First-principles data

Q: What does DFT (PBEsol) give for anatase (titanium dioxide)?
A: The computed bandgap energy is 2.09 eV.
As measured, TiO2 (I41/amd) has a band gap of 3.2 eV (anatase, bulk value).

Task: estimate the DFT (r2SCAN) result for the B20 manganese monogermanide (001) surface (9.5-Å-thick slab).
Answer: computed bandgap energy 0.00 eV
When bulk MnGe (P213) is measured, the band gap is 0 eV (a metal, no gap).

Q: What does PBE+D4 give for the rhombohedral HgZnSeTe (11-20) surface (R3m) (6.6-Å-thick slab)?
A: The computed bandgap energy is 1.16 eV.

Task: estimate the DFT (r2SCAN) result for an atomically thin sheet of 6R-tantalum disulfide (layer count 2).
Answer: computed bandgap energy 0.00 eV

Q: What does PW91 give for rhombohedral ScIn3Ga2Al2O12 (R3)?
A: The computed bandgap energy is 2.45 eV.

Q: What does rev-vdW-DF2 give for a (001) film of Ba2SnO4 (about 13 Å thick, with Sr for the outermost Ba)?
A: The computed bandgap energy is 2.71 eV.

Q: What does HSE06@PBE give for beta-lithium gallate?
A: The computed bandgap energy is 5.01 eV.
Experimentally, it has a band gap of 5.6 eV (orthorhombic).

Task: estimate the PBE0@PBE result for the hexagonal magnesium sulfide (10-10) surface (P6_3mc) (10.4-Å-thick slab).
Answer: computed bandgap energy 4.25 eV